DFT results

| compound | symmetry | case | measured | theory | calculated band gap [eV] |
|---|---|---|---|---|---|
| (0 1 0) double perovskite IrLa₂O₆Zn surface | - | 5.7 Å thick layer | - | r2SCAN+D3(BJ) | 0.56 |
| (1 0 0) CaGaPt₂Si surface | P4/nmm | 4.1 Å thick layer | - | HSE06 | 0.00 |
| MgCd2Ga | Cmcm | - | - | HSE06 | 0.00 |
| (1 0 0) CdO₃Sn surface | Pnma | 8.4 Å thick layer | bulk CdO3Sn (Pnma): band gap 3.0 eV (powder) | HSEsol | 2.33 |